| Crystal | Space group | Case | Theory | Remark | Result | measured |
|---|---|---|---|---|---|---|
| monoclinic HfSnS3Se | Cm, No. 8 | ε_[010] = -0.8%, uniaxial | v2-sregTM | - | density of states within about 0.2 eV of the Fermi level 0.079 states/eV per atom | - |
| orthorhombic Mn5Co6Cd | Cmmm, No. 65 | - | SevenNet-l3i5 (machine-learned potential) | without LO-TO splitting | top optical phonon 249 cm-1 | - |
| orthorhombic Pt2CoPdNi4Si4 | Fmm2, No. 42 | - | PET-OMAD-S (machine-learned potential) | - | volume 12 Å³/atom | - |
| In2Ge2O7 | Fd-3m | - | HSE | - | computed band gap 3.1 eV | In2Ge2O7 (C2/m): band gap 4.43 eV |
| tetragonal CdZnGeSe4 | I-4, No. 82 | (001) plane strained biaxially by -3% | GGA-PBEsol | - | hole mass (harmonic mean over directions) 0.496 m_e; energy relative to the unstrained cell 12.15 meV/atom; mean in-plane stress, positive in tension -2.635 GPa | - |
| rhombohedral Hg3SnZnTe5 | R3m, No. 160 | - | PET-OMat-S (machine-learned potential) | - | volume 29 Å³/atom | - |
| cubic KBiHfTiO6 | F-43m, No. 216 | - | HSE | doubtful: it includes the strain energy of another functional's geometry | energy of formation -2.5 eV/atom | - |
| triclinic Sn6H16O4P2 | P-1, No. 2 | (100) plane strained biaxially by +0.75% | optB88-vdW | - | hole mass (harmonic mean over directions) 1.418 m_e | - |
| Mn2Co3In | Cmmm | - | optPBE-vdW | - | density of states within about 0.2 eV of the Fermi level 0.622 states/eV per atom; spin polarisation near the Fermi level 60.90 %; largest spin moment on one atom 2.763 μB | - |
| orthorhombic Sc6S2OSe6 | Imm2, No. 44 | - | HLE16 | - | computed smallest direct gap 2.473 eV | - |
| NbPt | P4/nmm | - | GGA-PBEsol | - | energy of formation -0.5 eV/atom | - |
| orthorhombic HfSiO4 | Cmmm, No. 65 | (010) plane strained biaxially by -2.4% | HSE | - | volume 10 Å³/atom | unstrained HfSiO4 (I41/amd): volume 10.73 Å³/atom (diffraction) |
| UFeAs2 | P4/nmm | - | LDA | - | net moment 0.0 μB/atom | - |
| CoPd2 | Cmcm | - | MACE-MPA-0 (machine-learned potential) | - | lowest optical phonon at the zone centre (negative if imaginary) 110.1 cm⁻¹ | - |
| tetragonal MnRu2PdCo2 | P4mm, No. 99 | using the MnFe2PdCo2 cell parameters | r2SCAN+rVV10 | doubtful: it relaxed to a cell whose proportions differ from the given one's by over 8% | density of states within about 0.2 eV of the Fermi level 0.968 states/eV per atom; spin polarisation near the Fermi level 6.30 %; largest spin moment on one atom 3.750 μB; orbital moment of the most magnetic element 0.012 μB | - |
| rhombohedral PbHg2ZnTe4 | R3m, No. 160 | - | PET-MAD-S 1.6 (machine-learned potential) | - | volume 29 Å³/atom | - |
| trigonal Zr3CrAl2C2 | P3m1, No. 156 | using the Ta3CrAl2C2 cell parameters | GGA-PBEsol | - | computed band gap 0.0 eV | - |
| orthorhombic Na2CdBr4 | Cmmm, No. 65 | ε_[001] = -2.25%, uniaxial | LDA | - | mean electron mass 0.32 m_e | - |
| cubic CrRu3 | Pm-3m, No. 221 | - | MACE-MPA-0 (machine-learned potential) | - | volume 14 Å³/atom | - |
| orthorhombic MnFeGe2 | Cmmm, No. 65 | - | PET-OMat-S (machine-learned potential) | - | volume 12 Å³/atom | - |
| Sr2ZnBN3 | P4/mmm | - | BEEF-vdW | - | density of states within about 0.2 eV of the Fermi level 0.107 states/eV per atom | - |
| 3R-Lu2CCl2 | - | 2 GPa | HSE06+D3 | - | lattice constant a 3.577 Å; lattice constant c 26.61 Å; density 7.313 g/cm³; mean distance to the nearest neighbour 2.536 Å; shortest distance from Cl to its first shell of neighbours 2.686 Å; longest distance from Cl to its first shell of neighbours 2.686 Å | Lu2CCl2 (3R, R-3m) at ambient pressure: a = 3.602, c = 27.16 Å |
| orthorhombic MgCd2SnO4 | Imm2, No. 44 | 15 GPa | GGA-PBEsol | - | volume 12 Å³/atom | - |
| monoclinic RhCuF6 | C2/m, No. 12 | C2/m chemical order, 33% hetero-pairs | r2SCAN+rVV10 | - | volume 12 Å³/atom | - |
| tetragonal Sc2Ti2BiSb | I4mm, No. 107 | - | GGA-PBEsol | - | density 6.855 g/cm³; mean distance to the nearest neighbour 2.881 Å; lattice constant a 4.025 Å; lattice constant c 15.45 Å; mean distance from the Sc site to its 5 nearest neighbours 2.923 Å | - |
| rhombohedral Lu2SbBi | R-3m, No. 166 | - | PET-OMat-S (machine-learned potential) | - | bulk modulus 55 GPa | - |
| orthorhombic PdSiTe | Pca21, No. 29 | ε_biax = +3% in the (100) plane, all other strains zero | TM | doubtful: the average over energy may be far from the value at the Fermi level itself, and can even change the other way | density of states within about 0.4 eV of the Fermi level 0.248 states/eV per atom | - |
| tetragonal GdScSi | I4/mmm, No. 139 | - | GGA-PBEsol | - | computed band gap 0.0 eV | - |
| hexagonal Sr3PtIn3Sn2 | P-62m, No. 189 | uniaxial [0001] strain of +1%, laterally clamped | r²SCAN | - | mean distance to the nearest neighbour 3.067 Å; shortest distance from Pt to its first shell of neighbours 2.986 Å; longest distance from Pt to its first shell of neighbours 3.155 Å | - |
| tetragonal CaCoAgSi2 | I-4m2, No. 119 | using the CaCoCuSi2 cell parameters | WC | - | net moment 0.1 μB/atom | - |
| monoclinic LiSnCl3 | Pm, No. 6 | - | r²SCAN | - | energy of formation -1.5 eV/atom | - |
| RhPd3 | Pmmn | - | MS-B86bl | - | computed band gap 0.0 eV | - |